When ZrSSe in #164 is calculated with rev-vdW-DF2, the G_Hill is 24.43 GPa, the VRH Young's modulus is 59.46 GPa, the second-order elastic constant C11 is 117.3 GPa, the second-order elastic constant C12 is 22.61 GPa, the second-order elastic constant C13 is 9.41 GPa and the second-order elastic constant C33 is 41.03 GPa.

We ran DFT (PBE) on t-hafnium(IV) oxide and found that its V/N is 11.3 A^3/atom. Experiment gives HfO2 (P21/c) a volume of 11.53 Å³/atom (diffraction).

When VMo2N3 in #155 is calculated with TPSS, the density of states N(E) averaged over approximately E_F ± 0.2 eV is 0.546 states/eV per atom.

When hafnium germanate in #65 (on the lattice of HfSnO4) is calculated with GW (G0W0@PBE), the calculated bandgap energy is 1.73 eV.

When Sc2O2Se in #139 is calculated with DFT-LDA, the bulk modulus K is 114 GPa.

When wurtzite SiGe in #186 is calculated with PBE0, the calculated bandgap energy is 1.61 eV. In experiments on Si0.5Ge0.5 (alloy, amorphous), the optical gap is 1.43 eV (film, hydrogenated a-Si,Ge:H, about 50 at.% Ge, magnetron sputtered, Tauc plot).

We ran PBE+U on Cs3LaV2O8 in P21/m and found that its V/N is 19.7 A^3/atom.

When β′-ZnAg in #221 is calculated with DFT (PBEsol), the second-order elastic constant C44 is 67.39 GPa and the Poisson's ratio (Voigt–Reuss–Hill average) is 0.388. In experiments on it, the C44 is 54.8 GPa (ultrasonic pulse-echo data of Matsuo 1980).

When H4CoO2BrCl in #8 (spins alternating (010) planes) is calculated with DFT (PBE), the calculated bandgap energy is 0.73 eV.

We ran DFT (PBEsol) on MoNbS3Se in #6 and found that its density of states N(E) averaged over approximately E_F ± 0.2 eV is 0.488 states/eV per atom.

We ran DFT (PBEsol) on ScTaMn4 in #187 (+0.8% biaxial strain in the (0001) plane) and found that its density of states N(E) averaged over approximately E_F ± 0.4 eV is 1.305 states/eV per atom, its E(ε) − E(0) is 1.684 meV atom⁻¹ and its average of the two in-plane principal stresses (tension taken as positive) is 2.668 GPa.

When HfTi3N4 in P4/mmm (-1% biaxial strain in the (001) plane) is calculated with DFT (PBE), the lattice parameter a is 3.044 Å, the c-axis length is 8.696 Å, the calculated density is 7.790 g/cm³, the average nearest-neighbor distance ⟨d_NN⟩ is 2.107 Å, the shortest Hf–neighbor distance in the first coordination shell is 2.153 Å and the longest Hf–neighbour distance in the first coordination sphere is 2.217 Å.

When a freestanding sheet of tantalum(IV) telluride is calculated with r2SCAN meta-GGA, the density of states N(E) averaged over approximately E_F ± 0.2 eV is 0.690 states/eV per atom and the mean in-plane stiffness (2D Young's modulus) is 60.25 N/m.

When Ba2Hf2O5S in Pmm2 (on the lattice of Ba2Ti2O5S) is calculated with DFT (PBE), the calculated bandgap energy is 2.64 eV.

When L12 AlNi3 is calculated with DFT (PBE), the net magnetic moment μ is 0.14 μB/atom. Experiment gives it a saturation moment per atom of 0.0563 μB (magnetization measurement).

We ran DFT-LDA on Hf2SiGe in #47 (on the lattice of Ti2SiGe) (remark: without LO-TO splitting) and found that its highest phonon wavenumber at q = 0 (without LO–TO splitting) is 404 cm-1.